With rigid-ion Morse (force field), we obtain for ordered Mg0.75Zn0.25O (Cmmm) ((001) plane strained biaxially by -2%) a total energy per atom referenced to zero strain of 8.553 meV per atom and an average in-plane normal stress (+ tensile, − compressive) of -7.479 GPa.
Calculations on delafossite CuInO2 with PBEsol+D3 yield a V/N of 13.7 Å^3/atom. Experiment gives it a volume of 13.60 Å³/atom (diffraction).
Calculations on Hf3ReS4Se4 (P3m1) (at 4 GPa) with PBE+D3(BJ) yield a lattice constant a of 3.447 Å, a lattice parameter c of 23.32 Å, a mass density of 8.065 g/cm³, an average nearest-neighbor distance of 2.542 Å and an average distance from the Hf site to its 6 nearest neighbors of 2.581 Å.
With DFT-r2SCAN, we obtain for RuGe (Pm-3m) a V/N of 13.6 Å^3/atom.
Calculations on TiP-type HfP (P63/mmc) with RPBE yield a V/N of 18.4 Å^3/atom.
Calculations on Cd4S3Se3Zn2 (P3m1) with DFT-PBE yield a V/N of 25.9 Å^3/atom.
Calculations on HfO9Pb3Ti2 (Cmmm) with SevenNet-l3i5 (machine-learned potential) yield a frequency of the lowest Γ-point optical mode (negative values denote imaginary frequencies) of -195.9 cm^-1.
Calculations on CN2NbZr2 (Cm) (Cm-type order, 56% pairs of dissimilar atoms) with MACE-MPA-0 (machine-learned potential) yield a relative energy vs. Pm ordering of -1.328 meV per atom.